Calculated properties

Compound & Space group & System & Theory & Remark & Result & expt. \\
\hline
beta-Ag$_2$Te & - & - & r2SCAN0 & - & calculated minimum vertical gap between the valence and conduction bands 0.90 eV & - \\
layered LCO & R-3m & - & revPBE & - & a-axis lattice constant 2.869 Å; lattice parameter c 14.194 Å & a = 2.816, c = 14.08 Å (HT-LCO, layered) \\
cubic perovskite RbCoF$_3$ & - & - & r2SCAN0 & - & m$_{spin}$(Co) 2.68 μ_B & RbCoF3 (phase not stated): ordered moment 3 μB (for Co, 4.2 K) \\
trigonal CaZn$_2$N$_2$ & P$\bar{3}$m1 & on the r2SCAN structure & G₀W₀@r2SCAN, plus r2SCAN's shift by spin-orbit coupling & - & calculated E$_g$ 1.92 eV & band gap 1.9 eV (crystalline CaZn2N2, powder, 300 K, optical absorption) \\
orthorhombic BaV$_2$O$_6$·H$_2$O & P2$_1$2$_1$2$_1$ & - & PBE & - & elastic modulus C$_{33}$ 23.0 GPa; elastic modulus C$_{44}$ 10.4 GPa; elastic modulus C$_{66}$ 22.4 GPa & - \\
orthorhombic BaGd$_2$ZnO$_5$ & Pnma & - & HSE06 & - & a-axis lattice constant 12.467 Å; cell length b 5.762 Å; lattice parameter c 7.169 Å & a = 7.157, b = 12.494, c = 5.774 Å (orthorhombic green phase (BaY2CuO5 type), (Pbnm setting, x-ray powder Rietveld refinement, on the paper's own axes) \\
TiRh & P4/mmm & - & r²SCAN & - & heat of formation -0.79 eV per atom & TiRh (phase not stated): formation enthalpy -143 kJ/mol (calorimetry at 1400 K, high-temperature mixing calorimetry) \\
rock-salt YbSe & - & - & r2SCANh & - & calculated minimum vertical gap between the valence and conduction bands 0.50 eV & - \\
CdI2-type TiCl2 & P-3m1 & - & AM05 & it relaxed far from the starting structure & m$_{spin}$(Ti) 0.00 μ_B & - \\
tetragonal Li$_2$B$_4$O$_7$ & I4$_1$cd & - & vdW-DF-cx & - & a-axis lattice constant 9.478 Å; lattice parameter c 10.300 Å & a = 9.479, c = 10.29 Å (diomignite, synthetic) \\
BaCuSF & P4/nmm & - & optB86b-vdW & - & cell volume per atom 18.7 Å³ per atom & - \\
YbCl2 & Pbca & - & revTPSS & - & calculated minimum vertical gap between the valence and conduction bands 0.79 eV & - \\
1T-VSe$_2$ & - & - & r2SCAN+D4 & - & net spin moment 0.36 μ_B/atom & - \\
cubic CsSnCl$_3$ & - & on the r2SCAN+rVV10 structure & DD-r2SCANH with spin-orbit coupling & - & calculated E$_g$ 1.14 eV & band gap 2.83 eV (cubic perovskite, powder, 300 K, UV-visible diffuse reflectance) \\
orthorhombic CsOH & Cmc2$_1$ & - & HSE06 & - & cell volume per atom 19.4 Å³ per atom & - \\
AlI3 & P21/c & - & r²SCAN & - & energy of cohesion 2.61 eV per atom & cohesive energy 2.46 eV per atom (heats of formation) \\
hexagonal Nd$_3$Ga$_3$Ge$_2$O$_{10}$S$_3$ & P$\bar{6}$2c & - & LAK & - & cell volume per atom 15.8 Å³ per atom & - \\
B19 TiPd & Pmma & - & HSE06 & - & net spin moment 0.65 μ_B/atom & - \\
half-Heusler LuPtBi & F$\bar{4}$3m & - & LAK & - & a-axis lattice constant 6.734 Å & a = 6.58 Å (half-Heusler (MgAgAs type), single crystal, X-ray diffraction) \\
Ca3Al2Si3O12 & Ia-3d & - & PBE & - & longitudinal velocity of sound 8.96 km/s; transverse sound speed c$_T$ 5.26 km/s; Debye temperature 787 K & longitudinal speed of sound 9.29 km/s (grossular garnet, 300 K, isotropic average from elastic moduli), transverse speed of sound 5.43 km/s (grossular (garnet)), Debye temperature 824 K (grossular garnet, 300 K) \\
TbMnO3 & Pnma & - & r2SCAN+D4 & the highest polar mode's & frequency of the q = 0 transverse optical mode 591 cm^-1 & - \\
δ-HfN & - & - & r²SCAN & - & a-axis lattice constant 4.523 Å & a = 4.518 Å (fcc) \\
monoclinic Ba$_2$GaSe$_4$ & P2$_1$/c & - & PBEsol & - & cell volume per atom 29.6 Å³ per atom & - \\
perovskite GdMnO$_3$ & - & - & B3LYP & - & Debye temperature 463 K & Debye temperature 474 K (orthorhombic, 300 K) \\